Computed values

We ran rev-vdW-DF2 on cubic ScN and found that its bulk modulus is 208 GPa. When it is measured, the bulk modulus is 221 GPa (powder, synchrotron XRD in a diamond anvil cell to 53.9 GPa).

We ran MACE-MPA-0 (machine-learned potential) on Hg2SSe in P3m1 (-1.2% biaxial strain parallel to (0001)) and found that its volume is 28.6 Å³/atom.

We ran GFN1-xTB (tight binding) on W2MoS6 in Cm (+1.2% biaxial strain parallel to (001)) and found that its hole mass (harmonic mean over directions) is 0.722 m_e, its energy relative to the unstrained cell is 2.041 meV/atom and its mean in-plane stress, positive in tension is 1.539 GPa.

We ran DFT (PBEsol) on Sc6NiTe2 in P-62m (-2.4% [11-20] uniaxial strain, lateral dimensions fixed) and found that its mean distance to the nearest neighbour is 2.773 Å, its shortest distance from Ni to its first shell of neighbours is 2.566 Å and its longest distance from Ni to its first shell of neighbours is 2.634 Å.

We ran WC on InGa5NSb5 in Pmm2 and found that its calculated band gap is 0.00 eV.

We ran DFT (PBEsol) on delta′-NbN (+3% [0001] uniaxial strain, lateral dimensions fixed) and found that its density of states within about 0.2 eV of the Fermi level is 0.199 states/eV per atom, its mean Fermi velocity is 4.163 10⁵ m/s, its energy relative to the unstrained cell is 17.99 meV/atom and its uniaxial stress, positive in tension is 18.42 GPa.

We ran DFT (PBE) on B20 CoSi in P2_13 (+0.5% biaxial strain parallel to (001)) and found that its density is 6.612 g/cm³, its mean distance to the nearest neighbour is 2.319 Å, its shortest distance from Co to its first shell of neighbours is 2.319 Å, its longest distance from Co to its first shell of neighbours is 2.734 Å and its strain normal to the (001) plane is -0.387 %. Measurements on unstrained CoSi (P213) find a density of 6.582 g/cm³ (X-ray).

We ran PET-OMat-S (machine-learned potential) on NaCuCdTe2 in P-4m2 and found that its elastic constant C11 is 57.66 GPa, its elastic constant C12 is 19.61 GPa, its elastic constant C13 is 26.56 GPa, its elastic constant C33 is 59.94 GPa and its elastic constant C44 is -20.50 GPa.